- HfSiS (space group No. 129), +2% biaxial strain parallel to (001): DFT (PBEsol) energy relative to the unstrained cell 12.35 meV/atom, mean in-plane stress, positive in tension 5.883 GPa
- MoFeGa (space group I4mm), +3.6% uniaxial strain along [001]: r2SCAN meta-GGA (remark: doubtful) density of states within about 0.2 eV of the Fermi level 0.704 states/eV per atom, mean Fermi velocity 3.097 10⁵ m/s
- PdGa2 (space group No. 140): PET-MAD-S 1.6 (machine-learned potential) formation energy -0.40 eV/atom
- HfPdSi (space group No. 62): AM05 volume 15.7 Å³/atom [expt.: volume 16.05 Å³/atom (diffraction)]
- 24R-carborundum, at 8 gigapascals: DFT (PBE) electron effective mass 0.46 m_e [expt.: SiC (alpha, wurtzite, P63mc) at ambient pressure: electron mass 0.6 m_e (300 K)]
- NbSeI2, two-dimensional structure, in-plane ε_xx = ε_yy = -2.4%: PET-MAD-S 1.6 (machine-learned potential) energy relative to the unstrained cell 9.920 meV/atom, mean in-plane stress, positive in tension -1.464 N/m
- HfSSe, sheet, -1% biaxial strain in its plane: PET-MAD-S 1.6 (machine-learned potential) lowest optical phonon at the zone centre (negative if imaginary) 116.9 cm⁻¹
- BiSbSeTe2 (space group No. 12), C2/m configuration, 56% heteroatomic pairs: PBE+D3(BJ) volume 30.6 Å³/atom